Computed values

- GaAl4Sb5 [Cm], +2.4% biaxial strain in the (100) plane: PET-OMat-S (machine-learned potential) atomic volume 31.2 A^3/atom
- Na2LaLuS4 [C2/m]: GGA-PBE atomic volume 23.9 A^3/atom
- B2 TiRu [Pm-3m], +2% axial strain in the [001] direction: GGA-PBE atomic volume 14.8 A^3/atom [experiment: unstrained TiRu (Pm-3m): volume = 14.42 Å³/atom (diffraction)]
- Cu2ScGaO4 [P-31m]: MACE-MPA-0 (machine-learned potential) atomic volume 12.3 A^3/atom
- LuGaAl2O6 [R3]: GGA-PBE atomic volume 10.1 A^3/atom
- CoCl2 (cobalt chloride) [P-3m1]: LDA atomic volume 17.4 A^3/atom [experiment: CoCl2 (R-3m): volume = 21.09 Å³/atom (diffraction)]
- pyrochlore In2Mn2O7, AFM stacking of FM (001) layers: GGA-PBEsol atomic volume 10.4 A^3/atom
- MoPtNi [Imm2]: GGA-PBE atomic volume 14.0 A^3/atom
- In2TeS [Ima2], P = 2 GPa: GGA-PBEsol atomic volume 26.0 A^3/atom
- lonsdaleite silicon, under biaxial strain of +0.5% in the (10-10) plane: GGA-PBE atomic volume 20.6 A^3/atom [experiment: unstrained Si (Fd-3m): volume = 20.02 Å³/atom (diffraction)]
- HfNb2V3N6 [P3m1]: SevenNet-0 (machine-learned potential) atomic volume 9.9 A^3/atom
- Ti3V2Si3 [P63/mcm]: GGA-PBEsol atomic volume 14.0 A^3/atom
- Cs2Pb2Cl3Br3 [P-4m2]: GGA-PBE atomic volume 40.5 A^3/atom
- Ag3Cu2NiSn2 [Pm]: GGA-PBEsol atomic volume 15.8 A^3/atom
- SiC (silicon carbide) [P63/mmc], +2% axial strain in the [11-20] direction: non-SCC DFTB (tight binding) atomic volume 11.6 A^3/atom [experiment: unstrained SiC (R3m): volume = 10.33 Å³/atom (diffraction)]
- Fe9AuSn2 [Cmmm]: MACE-MPA-0 (machine-learned potential) atomic volume 13.8 A^3/atom
- MgSiP2 (magnesium silicon phosphide) [Pna21]: PET-OMat-S (machine-learned potential) atomic volume 21.3 A^3/atom [experiment: MgSiP2 (I-42d): volume = 20.65 Å³/atom (diffraction)]
- MgIn3 [Pm-3m]: LDA+U atomic volume 23.0 A^3/atom
- Cs2SnPbCl6 [P4/mmm], under biaxial strain of -2% in the (001) plane: GGA-PBE atomic volume 34.6 A^3/atom
- γ′-Fe2Ni2N, under biaxial strain of -1.2% in the (001) plane: GGA-PBE atomic volume 10.5 A^3/atom
- γ''-iron mononitride, P = 12 GPa: MACE-MPA-0 (machine-learned potential) atomic volume 8.7 A^3/atom [experiment: FeN (F-43m) at ambient pressure: volume = 9.99 Å³/atom (diffraction)]
- TiSiC2 [P63mc], +1.5% biaxial strain in the (0001) plane: PET-MAD-S 1.6 (machine-learned potential) atomic volume 12.0 A^3/atom
- Sn4AsF4Cl [Cm]: rev-vdW-DF2 atomic volume 21.2 A^3/atom
- hcp Ag [P63/mmc]: GGA-PBEsol atomic volume 16.7 A^3/atom [experiment: volume = 17.81 Å³/atom (diffraction)]
- CdSiN2 [P-6m2]: PBE+D3(BJ) (remark: doubtful) atomic volume 14.2 A^3/atom
- moganite (silica) [C2/c], +1% axial strain in the [001] direction: non-SCC DFTB (tight binding) atomic volume 12.7 A^3/atom [experiment: unstrained SiO2 (C2/c): volume = 12.67 Å³/atom (298 K, diffraction)]
- HfZr2TiSi8 [Amm2]: GGA-PBEsol atomic volume 15.6 A^3/atom
- CoAgCuPd [P3m1]: GGA-PBEsol atomic volume 14.8 A^3/atom
- InAlPAs [Pm]: MACE-MPA-0 (machine-learned potential) atomic volume 24.8 A^3/atom
- BaCO3 (barium carbonate) [Pnma]: GGA-PBE atomic volume 17.3 A^3/atom [experiment: volume = 15.23 Å³/atom (diffraction)]
- Pb3CdSSe3 [R3m]: GGA-PBEsol atomic volume 26.1 A^3/atom
- Cd3ZnSe2Te2 [P3m1], -1.5% axial strain in the [0001] direction: Stillinger-Weber (force field) atomic volume 29.0 A^3/atom